Crystal	Space group	measured	Functional	Remark	Formation energy per atom [eV per atom]
HfTi2SnO8	Imm2	-	WC	-	-2.90
Al3NP2	C222	-	DFT (PBEsol)	-	-0.69
V2MnAgO6	Cmcm	-	PBE+U	-	-1.89
ZrGe2O6	C222	-	DFT-LDA	-	-2.39
In6PAs3Sb2	Cm	-	r2SCAN+D3(BJ)-ATM	-	-0.08
D022 TiAl3	I4/mmm	formation enthalpy = -145.6 kJ/mol (300 K)	r2SCAN meta-GGA	-	-0.44
OsLiSi2O6	Fm-3m	-	r2SCAN meta-GGA	-	-0.67
ordered In0.5Al1.5O3	Cm	-	PW91	doubtful: it includes the strain energy of another functional's geometry	-2.53
Sc2OSeTe	Cm	-	DFT (PBEsol)	doubtful: the cells may differ in a second way, such as a distortion that only some of them made, so their differences needn't come from the stated change	-2.02
InLiCs2I6	P4/mmm	-	PET-OMAD-S (machine-learned potential)	-	-1.16
wurtzite boron nitride	-	formation enthalpy = -263.2 kJ/mol, or -1.364 eV/atom (powder, 298.15 K, fluorine bomb calorimetry)	r2SCAN meta-GGA	doubtful: it includes the strain energy of another functional's geometry	-1.30
GaAlAg2Se4	I-4	-	PBEsol+D3(BJ)	-	-0.42
InB2Sb3	P3m1	-	DFT (PBEsol)	-	0.39
gahnite (zinc aluminate)	-	formation enthalpy = -2071.1 kJ/mol (cubic, 298 K)	DFT-LDA	doubtful: it includes the strain energy of another functional's geometry	-2.99
MgCd2O3	Cmc21	-	DFT (PBE)	-	-1.69
KCr3F10	Fdd2	-	PBE+U	-	-3.05
PtSnS4	P2/m	-	PBE+D3(BJ)	-	-0.52
MnNa2O2	C2/c	-	PBE+U	-	-1.70
Na4SiCS6	C2	-	optB88-vdW	doubtful: it includes the strain energy of another functional's geometry	-0.87
SnTi2SrO6	P4/mmm	-	DFT (PBEsol)	-	-2.80
BST 50/50	Imm2	-	DFT (PBEsol)	-	-3.27
Al2Ga2ScN5	P1	-	DFT (PBEsol)	doubtful: it includes the strain energy of another functional's geometry	-0.96
ordered Mg0.5Zn0.5Se	P6_3mc	-	PET-MAD-S 1.6 (machine-learned potential)	-	-1.15
spinel cobalt(II) chromite	Fd-3m	formation enthalpy = -1437.5 kJ/mol, or -2.1284 eV/atom (298.15 K)	rSCAN	doubtful: it includes the strain energy of another functional's geometry	-2.14